Calculated properties

FeSi (No. 221), (111) biaxial strain, ε = -1%; HSE; calculated E_gap 0.00 eV [expt.: unstrained FeSi (phase not stated): band gap = 0.05 eV (100 to 170 K, transport gap from intrinsic conductivity, intrinsic conductivity Arrhenius fit)]
In5As2Sb3 (Imm2); GGA-PBEsol (remark: without LO-TO splitting); maximum zone-center phonon frequency (no LO-TO splitting) 211 cm-1
Ta₂V (No. 129); r²SCAN; V/N 16.6 Å³ per atom
SrAu2Ga (R-3m); mBEEF; V/N 23.7 Å³ per atom
YNi2Si2 (I4/mmm); HSE12s; V/N 14.7 Å³ per atom [expt.: volume = 14.97 Å³/atom (diffraction)]
Ti₄InC₂P (No. 187); GGA-PBEsol; c33 296.9 GPa; c44 117.1 GPa; νH 0.222; longitudinal wave speed cL in a polycrystal 7.397 km s⁻¹; polycrystalline shear wave velocity 4.421 km s⁻¹; Debye temperature from elastic wave velocities 612.1 K
AgSnGaF₆ (No. 149); mBEEF; me* 0.62 mₑ
HfZrNbTe₆ (No. 156), (0001) biaxial strain, ε = +1.6%; r²SCAN+rVV10; unit-cell edge length a 3.944 Å; lattice constant c 20.11 Å; density 6.915 g/cm³; ⟨dNN⟩ 2.874 Å; d_min(Zr–first shell) 2.897 Å; d_max from Zr to its first coordination shell 2.898 Å
Mg₂Sn₄Se₅Te (No. 156); HSE (remark: doubtful); calculated E_gap 0.26 eV
AgNCS (P21/m); r²SCAN+D3(BJ); V/N 18.2 Å³ per atom [expt.: AgNCS (C2/c): volume = 17.71 Å³/atom (diffraction)]
MoFe₂GaN (No. 123); SevenNet-l3i5 (machine-learned potential); frequency of the lowest Γ-point optical mode (negative values denote imaginary frequencies) -127.9 cm-1
Cd3S2Se (Imm2); r²SCAN (remark: without LO-TO splitting); maximum zone-center phonon frequency (no LO-TO splitting) 283 cm-1
PbHfO₃ (No. 160), at 15 GPa; DFT-LDA; V/N 12.6 Å³ per atom [expt.: PbHfO3 (Pbam) at ambient pressure: volume = 13.97 Å³/atom (diffraction)]
Fe₂InB₂ (No. 65); r²SCAN+SOC (remark: not the ground state); net spin moment 0.59 μB/atom
CeCuGe (No. 194), (0001) biaxial strain, ε = -1.6%; r²SCAN; density of electronic states g(E) within roughly 0.2 eV on either side of the Fermi level 0.712 states/eV per atom; electron spin polarization in an energy window around EF 77.05 %; largest local magnetic moment (spin contribution) 0.957 Bohr magnetons; energy relative to the unstrained structure 5.641 meV per atom; mean in-plane stress σ∥ (positive = tensile) -2.534 GPa [expt.: unstrained CeCuGe (P63/mmc): ordered moment = 1.11 μB (for Ce, 1.5 K, neutron powder diffraction)]
Ti₂NAs (No. 160); vdW-DF3-opt1; calculated E_gap 0.00 eV
ordered In₀.₂Ga₀.₈As (No. 44); r²SCAN; unit-cell edge length a 4.063 Å; unit-cell edge length b 20.36 Å; lattice constant c 5.758 Å; density 5.357 g/cm³; ⟨dNN⟩ 2.469 Å; average distance from Ga to its 4 nearest neighbors 2.464 Å
Ag₂CdGeSe₂Te₂ (No. 5), ε_[010] = +1%, uniaxial; r²SCAN; V/N 29.2 Å³ per atom
TiPd2Sn (P4/mmm); GGA-PBEsol; density of electronic states g(E) within roughly 0.2 eV on either side of the Fermi level 0.354 states/eV per atom; mean carrier speed at the Fermi energy 5.084 10⁵ m/s; VRH shear modulus G 36.87 GPa; Hill-averaged Young's modulus 102.0 GPa; c11 185.5 GPa; c12 151.7 GPa
Pb₂AlTaO₆ (No. 225); r²SCAN; calculated E_gap 3.22 eV
α-Bi2O3 (P21/c), +0.8% biaxial strain in the (001) plane; GGA-PBEsol; calculated E_gap 2.17 eV [expt.: unstrained Bi2O3 (P21/c): band gap = 2.8 eV (approximate)]
In2GaAlSb4 (Cm); r²SCAN; me* 0.03 mₑ
Li3AlP2 (Ibam); GGA-PBEsol; V/N 16.0 Å³ per atom
Cd₃Zn₃S₂Se₄ (No. 156), ε_[1-100] = -0.8%, uniaxial; PET-OMat-S (machine-learned potential) (remark: without LO-TO splitting); maximum zone-center phonon frequency (no LO-TO splitting) 300 cm-1